{"formula": "tetragonal Fe5Na3O8", "sg": "P-4, tetragonal", "xc": "r2SCAN", "mean atomic volume [A^3/atom]": 12.7}
{"formula": "monoclinic AgCr2K3As4", "sg": "C2/m, monoclinic", "xc": "r2SCAN", "mean atomic volume [A^3/atom]": 26.9}
{"formula": "Mo3Se2S4", "sg": "Cmcm", "xc": "r2SCAN", "mean atomic volume [A^3/atom]": 20.0}
{"formula": "CuHgSeI", "sg": "P212121", "xc": "HSE06+D3", "mean atomic volume [A^3/atom]": 26.4}
{"formula": "trigonal SnK2As2S6", "sg": "P-3, trigonal", "xc": "r2SCAN+rVV10", "mean atomic volume [A^3/atom]": 25.2, "measured": "volume 25.59 Å³/atom (293 K, diffraction)"}
{"formula": "orthorhombic MoBr2F2", "sg": "Cmce, orthorhombic", "xc": "r2SCAN+rVV10", "mean atomic volume [A^3/atom]": 23.1}
{"formula": "tetragonal HfOCl2F", "sg": "P4_2/mmc, tetragonal", "xc": "r2SCAN", "mean atomic volume [A^3/atom]": 24.3}
{"formula": "monoclinic YCCl", "sg": "C2/m, monoclinic", "xc": "r2SCAN+rVV10", "mean atomic volume [A^3/atom]": 19.7}
{"formula": "rhombohedral K4H7B", "sg": "R3m, rhombohedral", "xc": "r2SCAN+rVV10", "mean atomic volume [A^3/atom]": 17.3}
{"formula": "LiCoO2", "sg": "Fd-3m", "xc": "PBE", "mean atomic volume [A^3/atom]": 8.2, "measured": "LiCoO2 (R-3m): volume 8.04 Å³/atom (298 K, diffraction)"}
{"formula": "monoclinic ReMgLi4O6", "sg": "C2, monoclinic", "xc": "r2SCAN", "mean atomic volume [A^3/atom]": 8.9}
{"formula": "orthorhombic AlScSi", "sg": "Cmcm, orthorhombic", "xc": "PBE", "mean atomic volume [A^3/atom]": 17.4}